GFN1-xTB (tight binding) predicts that B4P3As [R3m] has a bulk modulus K of 161 GPa.
r2SCAN predicts that Mo5W4Al [P4/mmm] has a bulk modulus K of 259 GPa.
PET-MAD-S 1.6+D3(BJ) (machine-learned potential) predicts that In2Al5Sb6As [R3m] has a bulk modulus K of 52 GPa.
PBEsol predicts that Lu2ScO2 [I4/mmm] (on the lattice of Lu2BiO2) (remark: doubtful: a control may not isolate what it is meant to, or may not be quite as described) has a bulk modulus K of 52 GPa.
GFN1-xTB (tight binding) gives Al4NPAs2 [P-4m2] a bulk modulus K of 69 GPa.
PBEsol gives CV2 [P-3m1] a bulk modulus K of 237 GPa.
PET-OMat-S (machine-learned potential) gives Fe2ZrGe2 [I4/mmm] a bulk modulus K of 154 GPa.
EAM (force field) predicts that TiTa2Mo4 [C2/m] has a bulk modulus K of 215 GPa.
r2SCAN gives CuScSeTe [R3m] a bulk modulus K of 55 GPa.
PBEsol gives Ru2Pt2PdMn2Ni [C2/m] a bulk modulus K of 243 GPa.
PET-OMat-S+D3(BJ) (machine-learned potential) predicts that BiAgSe2 [P-421m] has a bulk modulus K of 43 GPa.
MACE-MPA-0 (machine-learned potential) predicts that Zr3IrNi3Si5 [R3m] has a bulk modulus K of 122 GPa.
WC gives Li2MgGeTe4 [I-4] a bulk modulus K of 27 GPa.
HSE06+D3 predicts that IrTeF [P3m1] has a bulk modulus K of 47 GPa.
EAM (force field) predicts that Fe4Pt3Ni [Pmmm] has a bulk modulus K of 184 GPa.
SevenNet-0 (machine-learned potential) gives LuNiGa5 [P4/mmm] a bulk modulus K of 72 GPa.
PBEsol+D3(BJ) gives ordered Ba0.5Sr0.5O2 [C2/m] a bulk modulus K of 65 GPa.
HSE12s predicts that Nb3Mo5 [P4/mmm] has a bulk modulus K of 254 GPa.
r2SCAN gives YbSbO4 [I41/amd] a bulk modulus K of 148 GPa.
PBEsol gives MoP2 (molybdenum diphosphide) [C2/m] a bulk modulus K of 196 GPa. In experiments on MoP2 (Cmc21), the bulk modulus is 238 GPa (equation-of-state fit to compression data).
PBEsol predicts that MoOs3 [Pmmn] has a bulk modulus K of 389 GPa.
MACE-MPA-0 (machine-learned potential) predicts that SnGeO3 [Cmcm] has a bulk modulus K of 41 GPa.
MACE-MPA-0 (machine-learned potential) gives Pb2Hg2SeTe3 [Cm] a bulk modulus K of 32 GPa.
PET-MAD-S 1.6 (machine-learned potential) gives RaAs2O6 [P-31m] a bulk modulus K of 107 GPa.
MACE-MPA-0 (machine-learned potential) gives Na2SrO2 [P-3m1] a bulk modulus K of 65 GPa.
PET-OMAD-S (machine-learned potential) predicts that ordered Nb0.5Ta0.5Ir3 [P-6m2] has a bulk modulus K of 328 GPa.
PBEsol gives Nb3TiSi2Sn2 [P3m1] a bulk modulus K of 132 GPa.
r2SCAN predicts that YInAl2N4 [C2/m] has a bulk modulus K of 208 GPa.
PBEsol gives Ga4AlN2As3 [Imm2] a bulk modulus K of 100 GPa.
EAM (force field) predicts that Ta3AgAu [Fmm2] (Fmm2 order) (remark: doubtful: it relaxed to a cell whose proportions differ from the given one's by over 8%) has a bulk modulus K of 149 GPa.
r2SCAN predicts that Mg3Cu4In [I4/mmm] has a bulk modulus K of 85 GPa.
PET-MAD-S 1.6 (machine-learned potential) gives Cs2SI2Br4 [I4/mmm] a bulk modulus K of 11 GPa.